SevenNet-0 (machine-learned potential) gives rhombohedral Na2CsAs (R3m) a mean atomic volume of 38.1 A^3/atom. rVV10 predicts that PtV2S6 (C2/m) (at 3 GPa) has a mean atomic volume of 17.1 A^3/atom. PBEsol gives Fe5RuPd4 (Cmmm) a mean atomic volume of 12.9 A^3/atom. HSE06 gives hexagonal BiTh (P63/mmc) a mean atomic volume of 34.7 A^3/atom. MACE-MPA-0 (machine-learned potential) predicts that monoclinic HgMg2O3 (P2/m) has a mean atomic volume of 11.6 A^3/atom. r2SCAN+D3(BJ) gives C28H24N2O4Te4 (P-1) a mean atomic volume of 11.4 A^3/atom. PBEsol gives orthorhombic CdPdMnTi (Pmmm) (+1.5% (010) biaxial strain) (remark: doubtful) a mean atomic volume of 15.3 A^3/atom. PET-OMat-S (machine-learned potential) gives tetragonal CdTe (P42/mnm) a mean atomic volume of 38.3 A^3/atom. When CdTe (F-43m) is measured, the volume is 34.01 Å³/atom (diffraction). PBEsol predicts that antifluorite Mg2Si has a mean atomic volume of 21.1 A^3/atom. Measurements on Mg2Si (Fm-3m) find a volume of 21.22 Å³/atom (diffraction). r2SCAN gives monoclinic AlGa2InAs4 (Pm) (ε_[100] = +1.5%, uniaxial) a mean atomic volume of 24.3 A^3/atom. LDA gives orthorhombic IrRu3 (Pmm2) a mean atomic volume of 13.3 A^3/atom. r2SCAN predicts that trigonal CdGeTeO6 (P312) has a mean atomic volume of 12.0 A^3/atom. PBEsol predicts that cubic RhRb3H6 (Fm-3m) (P = 3 GPa) has a mean atomic volume of 14.5 A^3/atom. r2SCAN gives orthorhombic InSb (Pmna) (ε_[001] = +1.5%, uniaxial) a mean atomic volume of 28.4 A^3/atom. Experimentally, unstrained InSb (F-43m) has a volume of 33.85 Å³/atom (diffraction). SCAN gives monoclinic Sn2CdPbS4 (P2/m) a mean atomic volume of 23.9 A^3/atom. rVV10 predicts that trigonal Mn2SrO8 (P-3m1) has a mean atomic volume of 15.4 A^3/atom. PET-OMat-S (machine-learned potential) predicts that tetragonal Ga3Co4Ta (I4/mmm) has a mean atomic volume of 12.6 A^3/atom. WC gives orthorhombic YCa3 (Cmmm) (P = 2 GPa) a mean atomic volume of 33.7 A^3/atom. PBEsol gives monoclinic Ge2Sn2SeTe3 (C2/m) a mean atomic volume of 27.3 A^3/atom. PBEsol gives hexagonal SnSe (P63/mmc) a mean atomic volume of 26.6 A^3/atom. When SnSe (Fm-3m) is measured, the volume is 27.27 Å³/atom (diffraction). rev-vdW-DF2 predicts that orthorhombic ScBN2 (Aem2) has a mean atomic volume of 9.7 A^3/atom. r2SCAN predicts that tetragonal Cu5TiAs (P4/mmm) has a mean atomic volume of 14.0 A^3/atom. PET-MAD-S 1.6 (machine-learned potential) predicts that hexagonal W3N (P6322) (P = 3 GPa) has a mean atomic volume of 13.0 A^3/atom. GFN1-xTB (tight binding) predicts that In7P4As3 (R3m) (R3m order with 43% unlike pairs) has a mean atomic volume of 27.1 A^3/atom.